1. iron disulfide, (001) surface slab, about 8 Å thick, with tellurium in place of the outermost sulfur: HSEsol theoretical lowest direct bandgap 1.554 eV
2. Ga₃PAsSb (space group Imm2), (100) facet, 8.2 Å thin film: HSE06@PBE theoretical lowest direct bandgap 1.251 eV
3. In₂GaSe₂S (space group Cm), nanosheet, 2-layer: PBE+D3 theoretical lowest direct bandgap 1.244 eV
4. ordered Ba₀.₅Ca₀.₅F₂ (space group R3̄m), (112̄0) facet, 6.3 Å thin film: PW91 (remark: doubtful) theoretical lowest direct bandgap 5.920 eV
5. corundum-type indium oxide (space group R3̄c), (0001) facet, 7.3 Å thin film: PBE0@PBE theoretical lowest direct bandgap 3.728 eV; vs experimental value: bulk In2O3 (Ia-3): band gap = 2.61 eV
6. In₅GaN₆ (space group P31m): DFT (r2SCAN) theoretical lowest direct bandgap 0.292 eV
7. AgCl (space group P63mc), (10-10) surface, 7.3 Å film: HSE06@PBE theoretical lowest direct bandgap 2.820 eV; vs experimental value: bulk AgCl (Fm-3m): smallest direct gap = 5.15 eV (single crystal, direct transition at zone centre)
8. Ca₄Sb₂Se (space group P6̄m2), (112̄0) facet, 7.4 Å thin film: hybrid DFT (HSE06) theoretical lowest direct bandgap 1.214 eV
9. SnGe3Te4 (space group Cm), (010) surface, 6.3 Å film: GLLB-SC theoretical lowest direct bandgap 0.878 eV
10. α-tin, (311) facet, H-terminated 10.0 Å slab: DFT-PBE theoretical lowest direct bandgap 0.408 eV; vs experimental value: bulk Sn (Fd-3m): band gap = 0 eV (at an unstated temperature)
11. Li₂TaSbO₆ (space group R3̄): DFT (r2SCAN) theoretical lowest direct bandgap 4.148 eV
12. GaSe (space group P-6m2), sheet, 1 layer: HSE06@PBE theoretical lowest direct bandgap 2.943 eV; vs experimental value: bulk GaSe (2H epsilon layered hexagonal, P-6m2): smallest direct gap = 2.02 eV (300 K, optical absorption)
13. alpha-lithium antimonide, (0001) facet, 4.2 Å thin film: PBE0@PBE theoretical lowest direct bandgap 2.400 eV; vs experimental value: Li3Sb (Fm-3m): smallest direct gap = 3.1 eV (film, optical)
14. AlGa₂N₃ (space group Fmm2), nanosheet, thickness 1 layer: DFT (LDA) theoretical lowest direct bandgap 2.689 eV; vs experimental value: AlGa2N3 (alloy, P63mc): band gap = 4.09 eV (film, photoluminescence peak)
15. InGaSe₃ (space group R3m): DFT (LDA) (remark: doubtful: the gap is so narrow that the bands may be crossed or inverted) theoretical lowest direct bandgap 0.206 eV
16. MgSnSSe (space group R3m), (11-20) surface, 3.9 Å film: HSEsol theoretical lowest direct bandgap 3.217 eV